| Crystal | Space group | System | Functional | Result | observed |
|---|---|---|---|---|---|
| CuMn2O4 | Fd-3m | ↑↑ spin arrangement | WC | density of states within about 0.4 eV of the Fermi level 0.404 states/eV per atom; spin polarisation near the Fermi level -81.64 %; largest spin moment on one atom 2.106 μB | - |
| Pt5Y | Cm | - | DFT (r2SCAN) | density of states within about 0.4 eV of the Fermi level 0.811 states/eV per atom | - |
| C4H10Br2AuN10 | P-1 | - | HSE06+D3(BJ) | density of states within about 0.4 eV of the Fermi level 0.104 states/eV per atom | - |
| Ag2Cu2Ir2Ni | P1 | P1 atomic arrangement with 68% mixed pairs | EV93 | density of states within about 0.4 eV of the Fermi level 1.098 states/eV per atom | - |
| Ca2FeO3Cl | P4/nmm | - | DFT (LDA) | density of states within about 0.4 eV of the Fermi level 0.341 states/eV per atom; spin polarisation near the Fermi level -73.18 %; largest spin moment on one atom 3.668 μB | ordered moment = 3.89 μB (for Fe, 4 K, neutron powder diffraction) |
| ZrTa6C7 | C2/m | +2% biaxial strain in the (001) plane | DFT-PBEsol | density of states within about 0.4 eV of the Fermi level 0.306 states/eV per atom; energy relative to the unstrained cell 17.64 meV/atom; mean in-plane stress, positive in tension 12.24 GPa | - |
| As3Ga5In3N5 | Pmm2 | - | LAK | density of states within about 0.4 eV of the Fermi level 0.059 states/eV per atom | - |
| C3SiTi8 | R-3m | ε_biax = +1.2% in the (10-10) plane | DFT (r2SCAN) | density of states within about 0.4 eV of the Fermi level 0.665 states/eV per atom; energy relative to the unstrained cell 2.486 meV/atom; mean in-plane stress, positive in tension 2.378 GPa | - |